Calculated properties

Compound; Space group; Functional; Volume [Å³/atom]; lab value
Sr2TaN3; C2/c; r2SCAN+rVV10; 18; volume = 17.68 Å³/atom (diffraction)